Calculated properties

NbWMoNi (space group F4̄3m, no. 216)
functional: MACE-MPA-0 (machine-learned potential)
formation energy: 0.1 eV/atom

Zr3NbN4 (space group Cmmm), +3.38% shear strain between [001] and [010]
functional: DFT-PBEsol
softest optical mode frequency at q = 0 (negative if unstable): 137.1 cm⁻¹

Ni₄MgGe (space group P6̄m2, no. 187), P = 5 GPa
functional: DFT-PBEsol
D(E) averaged from about 0.2 eV below to about 0.2 eV above EF: 0.607 states/eV per atom

SrNi2As2 (space group I4/mmm), +3% biaxial strain in the (001) plane
functional: RPBE
D(E) averaged from about 0.2 eV below to about 0.2 eV above EF: 0.619 states/eV per atom
strain energy Es: 10.31 meV per atom
⟨σ∥⟩ (tension positive): 2.975 GPa

ordered Ge₁.₅Si₁.₅N₄ (space group Pm, no. 6), (001) in-plane biaxial strain of +2.25%
functional: DFT-PBEsol
⟨σ∥⟩ (tension positive): 8.627 GPa

corundum-type indium(III) oxide (space group R3̄c, no. 167)
functional: DFT-PBEsol
remark: doubtful
average high-frequency dielectric constant: 5.104
directionally averaged long-wavelength refractive index: 2.259
lab value: In2O3 (Ia-3): refractive index = 1.95 (at 1250 nm); In2O3 (bixbyite, Ia-3): electronic permittivity = 4.6

Ba3VRu2O9 (space group P63/mmc)
functional: PBE+U
length of lattice vector a: 5.753 Å
lattice parameter c: 14.09 Å

rhombohedral perovskite LAO, +3% biaxial (112̄0) strain at constant perpendicular cell length
functional: HSE06@PBE
computed band gap: 5.4 eV
lab value: unstrained LaAlO3 (R-3c): band gap = 5.6 eV (single crystal, optical measurement)

Cs₂AuCuO₂ (space group C2/m, no. 12)
functional: GW (G0W0 from PBE)
computed band gap: 1.9 eV

tantala (space group Pmmn, no. 59)
functional: DFT-PBEsol
static dielectric constant: 98
lab value: Ta2O5 (amorphous): static permittivity = 25

cubic NaTaO3 (space group Pm-3m)
functional: DFT (r2SCAN)
atomic volume: 12 Å^3/atom
lab value: volume = 12.15 Å³/atom (diffraction)

VSi₃C₄ (space group P3m1, no. 156)
functional: DFT-PBEsol
atomic volume: 11 Å^3/atom

LuYNi₂In (space group Amm2, no. 38)
functional: DFT-PBEsol
atomic volume: 19 Å^3/atom

Ga₃NO₃ (space group R3̄m, no. 166), [112̄0] axis strained uniaxially by +1%
functional: HSE06@PBE
computed Eg^dir: 2.986 eV

CsSrBr3 (space group Pnma)
functional: LAK
CBM effective mass: 0.38 m0

Ge₂SnMgO₄ (space group P4mm, no. 99), P = 1.5 GPa
functional: DFT (LDA)
computed band gap: 1.0 eV